[PET-OMat-S (machine-learned potential)] Nb3Co3Ge2Si (P-62m): formation energy = -0.5 eV per atom
[MACE-MPA-0 (machine-learned potential)] NbWRuCu5 (Pmm2): formation energy = 0.3 eV per atom
[rev-vdW-DF2] monoclinic Ti2HfS4Se2 (Cm), at 4 GPa: density of states within about 0.2 eV of the Fermi level = 0.209 states/eV per atom
[r2SCAN meta-GGA] tetragonal Co2NiIn3 (P4/mmm): density of states within about 0.4 eV of the Fermi level = 0.571 states/eV per atom, spin polarisation near the Fermi level = -29.51 %, largest spin moment on one atom = 1.028 μB
[PET-OMat-S (machine-learned potential)] trigonal ordered Ta0.5Nb0.5N (P-3m1), +1.5% equibiaxial strain in (11-20): energy relative to the unstrained cell = 9.695 meV/atom, mean in-plane stress, positive in tension = 9.263 GPa
[r2SCAN meta-GGA] palmierite-type Ba3V2O8, -2% equibiaxial strain in (0001): volume = 15 Å³ per atom [experimental value: unstrained Ba3V2O8 (R-3m): volume 15.79 Å³/atom (diffraction)]
[r2SCAN meta-GGA] monoclinic TlInSe (C2/m): density of states within about 0.2 eV of the Fermi level = 0.154 states/eV per atom
[r²SCAN+rVV10] Pb2SnHf3O9 (P4/mmm) (remark: doubtful: it includes the strain energy of another functional's geometry): formation energy = -2.8 eV per atom
[vdW-DF-cx] Pd3CoPtNi7 (Pmm2): computed band gap = 0.0 eV
[rMS-RPBEl] triclinic C50H56F4N4O2 (P-1): hole mass (harmonic mean over directions) = 2.582 m_e
[PET-MAD-S 1.6 (machine-learned potential)] monoclinic FrAg2CuSe2 (C2/m) (remark: doubtful: it relaxed to a cell whose proportions differ from the given one's by over 8%): bulk modulus = 13 GPa
[DFT (PBEsol)] rhombohedral Rb3SbSeTe3 (R3m) (remark: without LO-TO splitting): highest zone-center phonon frequency = 232 cm⁻¹